Computed values

Ga4AlIn3Sb8 in R3m by GGA-PBE -> volume 32.3 Å³ per atom
Pt2Si in P63/mmc by GGA-PBE -> volume 15.2 Å³ per atom [experimental value: Pt2Si (I4/mmm): volume 15.49 Å³/atom (diffraction)]
Sr3Sb4 in Fdd2 by GGA-PBEsol -> volume 33.6 Å³ per atom
TaGe in P63/mmc, pressurized to 4.5 GPa by PET-OMat-S (machine-learned potential) -> volume 16.7 Å³ per atom
Ga4PbSi in R3m by GGA-PBEsol -> volume 20.8 Å³ per atom
NiCoPt6Si8 in Cm by GGA-PBEsol -> volume 14.1 Å³ per atom
2H-AlCuO2 in P63/mmc by PBE+D3 -> volume 10.1 Å³ per atom [experimental value: volume 9.99 Å³/atom (diffraction)]
Na2HPO4 in P21 by r²SCAN -> volume 11.2 Å³ per atom